DFT results

Within AM05, TiMo3V2N6 [P3m1] is found to have a DOS within ~0.4 eV of E_F of 0.459 states/eV per atom.
the cesium potassium calcium arsenide CsKCa2As2 [P4mm, tetragonal] was studied in DFT (PBEsol), where its lowest zone-centre optic mode frequency (negative when imaginary) equals 45.10 cm-1, its mean high-frequency relative permittivity equals 6.162, its energy at which optical absorption first reaches 10 per micrometre equals 2.118 eV, its optical reflectivity at a wavelength of 589 nm equals 31.23 %, its 589 nm refractive index equals 3.470 and its k at 589 nm equals 0.450.
Within DFT (r2SCAN), the Ti-Ni-Al compound TiNi4Al5 [P4/mmm, tetragonal] ((001)-plane biaxial strain: +1%) is found to have a cell parameter a of 2.887 angstrom, a lattice parameter c of 15.22 angstrom, a crystal density of 5.464 g/cc, a mean nearest-neighbour (NN) spacing of 2.517 angstrom, a minimum distance from Al to its nearest neighbors of 2.482 angstrom and a longest center-to-vertex distance in the Al coordination polyhedron of 2.487 angstrom.
Within DFT (r2SCAN), monoclinic AgCNS (under uniaxial strain of +3% in the [100] direction, other dimensions fixed) is found to have a calculated minimum direct band gap of 3.007 eV.
Al2GeS [I-42d] (at 6 GPa) was studied in B1WC, where its energy at which optical absorption first reaches 10 per micrometre equals 2.928 eV, its optical reflectivity at a wavelength of 589 nm equals 28.60 %, its 589 nm refractive index equals 3.299, its k at 589 nm equals 0.003, its 193 nm refractive index equals 1.886 and its k at 193 nm equals 2.434.
the barium cobalt osmium oxide Ba2CoOsO6 [P4/mmm, tetragonal] (P4/mmm-type order, 33% pairs of dissimilar atoms) was studied in PET-OMat-S (machine-learned potential), where its total-energy difference E − E(ordered Fm-3m) equals 91.77 meV/atom.
Within hybrid DFT (HSE06), the sodium silver oxide NaAgO2 [Pmmm, orthorhombic] is found to have a ΔE_f of -0.52 eV/atom.
Within DFT (PBEsol), Ca4TeSF4 [Cmmm, orthorhombic] (uniaxial strain ε = +1.2% along [010]) is found to have an energy at which optical absorption first reaches 10 per micrometre of 3.104 eV, an optical reflectivity at a wavelength of 589 nm of 16.91 %, a 589 nm refractive index of 2.397, a k at 589 nm of 0.000, a 193 nm refractive index of 1.476 and a k at 193 nm of 1.558.
Experiment gives IrSn (P63/mmc) a volume of 19.05 Å³/atom (diffraction). Within DFT (r2SCAN), the Ir-Sn compound IrSn [Pm-3m, cubic] is found to have a volume of 17.4 A^3/atom.
Hf4Cr3C2N5 [R3m, rhombohedral] was studied in DFT (PBEsol), where its net spin moment equals 0.40 μB per atom.
Within PET-OMat-S (machine-learned potential), the scandium copper antimonide ScCu4Sb2 [P42/mnm, tetragonal] is found to have a volume of 17.2 A^3/atom.
Within DFT (r2SCAN), Na2LiWO3F3 [R3] is found to have a calculated minimum direct band gap of 5.072 eV.
Within B1WC, SrGaTaSe5 [C2/c] is found to have a calculated band gap of 0.25 eV.
the potassium chromium oxide K3CrO8 [I-42m, tetragonal] was studied in PBEsol+SOC, where its highest spin magnetic moment among all atomic sites equals 1.096 μ_B and its magnitude of the largest atomic orbital magnetic moment equals 0.029 μ_B.
ferrocene (C10H10Fe) [P21/c, monoclinic] was studied in HSE06+D3, where its conduction-band effective mass equals 2.83 m0.
Within hybrid DFT (HSE06), Li10SiP2Se12 [P42mc] (+1% uniaxial strain along [100], other dimensions held) is found to have a calculated band gap of 2.46 eV.